Simulation summary

When FeSi (space group Pm-3m) (-1.5% uniaxial strain along [001], other dimensions held) is calculated with N12, the DOS within ~0.2 eV of EF is 0.382 states/eV per atom, the energy difference ΔE with respect to the unstrained lattice is 3.834 meV/atom and the uniaxial tensile stress (negative in compression) is -7.076 GPa.
When Ga4Al2As3Bi3 (space group P3m1) is calculated with DFT (PBEsol), the formation energy per atom is -0.07 eV per atom.
When EuHg (space group R-3m) is calculated with mBEEF, the magnetic moment is 3.91 μB/atom.
When HfZrIrCo (space group F-43m) is calculated with MACE-MPA-0 (machine-learned potential) (remark: not the ground state), the V/N is 17.2 Å³/atom.
When MgZr6Al (space group Cmmm) (P4/mmm configuration) is calculated with r2SCAN meta-GGA, the cell parameter a is 6.259 Å, the unit-cell parameter b is 6.267 Å, the c lattice constant is 8.839 Å, the mass density is 5.734 g/cm3 and the mean nearest-neighbor separation is 3.094 Å.
When Cu4Ge2Se3S3 (space group Pmm2) (ordering with Pmm2 symmetry, 50% of pairs unlike) is calculated with DFT-LDA, the DOS within ~0.4 eV of EF is 0.352 states/eV per atom.
We ran DFT (PBEsol) on PtCo4In (space group P-6m2) and found that its mass density is 11.70 g/cm3, its mean nearest-neighbor separation is 2.401 Å, its cell parameter a is 4.195 Å, its c lattice constant is 5.083 Å and its first-shell ⟨d⟩ at the Co site is 2.667 Å.
We ran DFT (PBEsol) on MgCdZn2S4 (space group I-42m) and found that its elastic modulus C13 is 59.07 GPa, its elastic modulus C33 is 93.08 GPa, its elastic modulus C44 is 33.02 GPa, its ν (Hill average) is 0.342, its polycrystalline P-wave velocity is 5.112 km/s and its transverse elastic wave velocity in the polycrystal is 2.503 km/s.
When K2Au2ZrTe4 (space group C2) is calculated with DFT (PBEsol) (remark: doubtful: the gap is so narrow that the bands may be inverted), the harmonic mean of the directional hole effective masses is 0.459 m0.
We ran r2SCAN meta-GGA on Cd2Cu2PAs (space group P-6m2) (at the lattice parameters of Ca2Cu2PAs) and found that its mean nearest-neighbor separation is 2.591 Å and its mean bond length between the Cd site and its 12 nearest neighbours is 3.084 Å.
When ordered Hg0.2Zn0.8Te (space group R3m) is calculated with DFT (PBEsol), the V/N is 29.2 Å³/atom.
We ran WC on ZrHfCu (space group P4/mmm) (remark: doubtful: it includes the strain energy of another functional's geometry) and found that its total energy with respect to the P4/nmm structure is 0.07 meV/atom.
We ran DFT (PBEsol) on CoRh3As4P4 (space group P1) (remark: doubtful) and found that its me* is 0.37 m0.
When Y2CuAgSe4 (space group Pm) is calculated with r2SCAN meta-GGA, the formation energy per atom is -1.42 eV per atom.
We ran DFT (PBEsol) on MgZnSiAl2 (space group I4mm) (at the lattice parameters of MgZnGaAl2) and found that its DOS within ~0.2 eV of EF is 0.434 states/eV per atom.
When ScAuSn (space group P-6m2) is calculated with HSE06 hybrid DFT, the DOS within ~0.2 eV of EF is 0.374 states/eV per atom and the average Fermi velocity is 6.735 10⁵ m/s.
We ran GFN1-xTB (tight binding) on TaW3Se8 (space group P-6m2) (uniaxial [11-20] strain of -2%) and found that its DOS within ~0.4 eV of EF is 0.351 states/eV per atom, its energy difference ΔE with respect to the unstrained lattice is 3.686 meV/atom and its uniaxial tensile stress (negative in compression) is -3.036 GPa.
When CaReF6 (space group R-3) (uniaxial [0001] strain of -1.6%) is calculated with DFT (PBEsol) (remark: doubtful: the cell may not be fully relaxed), the V/N is 17.5 Å³/atom.
When AgAlSe2 (space group Fdd2) is calculated with PET-OMat-S (machine-learned potential), the V/N is 25.3 Å³/atom. In experiments on AgAlSe2 (I-42d), the volume is 23.83 Å³/atom (diffraction).
When CuAgAl2S3Te (space group Cm) is calculated with MACE-MPA-0+D3(BJ) (machine-learned potential), the VRH shear modulus G is 20.48 GPa, the Young's modulus (Voigt–Reuss–Hill average) is 55.92 GPa, the ν (Hill average) is 0.365, the polycrystalline P-wave velocity is 4.692 km/s, the transverse elastic wave velocity in the polycrystal is 2.163 km/s and the elastic Debye temperature θD is 261.8 K.
When Co2B (space group P6_3/mmc) is calculated with r2SCAN meta-GGA, the formation energy per atom is 0.01 eV per atom.
We ran r2SCAN meta-GGA on In8Bi2AsP3 (space group Pm) and found that its V/N is 25.2 Å³/atom.
When FeNi2Te4 (space group C2/m) (-0.5% equibiaxial strain in (100)) is calculated with DFT (PBEsol), the distance from nickel to the furthest atom in its first coordination sphere is 2.747 Å and the lattice strain perpendicular to the (100) planes is 0.529 %.
We ran HSE06+D3 on C12H6N2O2S (space group P2_1/c) (at 2 GPa) and found that its calculated smallest valence-to-conduction band gap at the same k-point is 3.175 eV and its harmonic mean of the directional hole effective masses is 2.083 m0.